Measurements on AlH3 (R-3c) find an optical gap of 3.72 eV (powder, UV-vis diffuse reflectance absorption edge). HSE06 predicts that alpha-aluminum hydride has a calculated minimum vertical gap between the valence and conduction bands of 3.62 eV.

r2SCAN+rVV10 predicts that alpha-lithium orthoborate has a calculated minimum vertical gap between the valence and conduction bands of 6.13 eV.

Measurements on Cs3Bi2I6Cl3 (P-3m1) find an optical gap of 2.07 eV. QSGW with the vertex predicts that Cs3Bi2I6Cl3 in P-3m1, trigonal (on the r2SCAN+rVV10 structure) has a calculated minimum vertical gap between the valence and conduction bands of 3.76 eV.

Experimentally, CdSe (P63mc) has a band gap of 1.74 eV (hexagonal). PBE0 gives wurtzite cadmium selenide in P63mc, hexagonal a calculated minimum vertical gap between the valence and conduction bands of 2.13 eV.

When AlAs (F-43m) is measured, the smallest direct gap is 3.14 eV (zincblende, 300 K, transmission). HSEsol gives B3 aluminum arsenide a calculated minimum vertical gap between the valence and conduction bands of 2.90 eV.

HSEsol predicts that alpha-manganese sulfate has a calculated minimum vertical gap between the valence and conduction bands of 5.96 eV.

HSEsol gives montebrasite (LiAl(PO4)(OH)) a calculated minimum vertical gap between the valence and conduction bands of 8.01 eV.

HSE06+D3 predicts that alpha-calcium tetraborate has a calculated minimum vertical gap between the valence and conduction bands of 7.68 eV.

When HoFeO3 (Pnma) is measured, the optical gap is 2.07 eV (taking the gap as direct, at room temperature, from a Tauc plot of absorbance, on a polycrystal). B3LYP gives holmium orthoferrite (HoFeO3) (remark: 4f levels left out) a calculated minimum vertical gap between the valence and conduction bands of 3.54 eV.

B3LYP gives orthorhombic silver sulfate a calculated minimum vertical gap between the valence and conduction bands of 3.50 eV.

Experimentally, Y3Al5O12 (Ia-3d) has an optical gap of 6.2 eV (garnet, approximate, ultraviolet absorption). r2SCANh predicts that YAG (Y3Al5O12) in Ia-3d (on the r2SCAN structure) has a calculated minimum vertical gap between the valence and conduction bands of 6.00 eV.

As measured, BaTiO3 (P4mm) has a smallest direct gap of 3.13 eV (tetragonal, single crystal, 298 K, from k^2 extrapolation, optical absorption edge). r2SCAN0 gives tetragonal perovskite barium titanate a calculated minimum vertical gap between the valence and conduction bands of 4.88 eV.

LDA gives PrLuSe3 in Cmcm (remark: 4f levels left out) a calculated minimum vertical gap between the valence and conduction bands of 0.62 eV.

PBE0 gives RbBiGeS4 in P21/c a calculated minimum vertical gap between the valence and conduction bands of 3.71 eV.

In experiments on AgAlTe2 (I-42d), the band gap is 2.35 eV (chalcopyrite). G₀W₀@r2SCAN, plus r2SCAN's shift by spin-orbit coupling predicts that chalcopyrite silver aluminum telluride (on the r2SCAN+rVV10 structure) has a calculated minimum vertical gap between the valence and conduction bands of 2.16 eV.

In the lab, NdVO4 (I41/amd) shows an optical gap of 3.72 eV (zircon, single crystal, 298 K, UV-vis absorption). r2SCAN0 predicts that tetragonal neodymium vanadate (remark: 4f levels left out) has a calculated minimum vertical gap between the valence and conduction bands of 5.71 eV.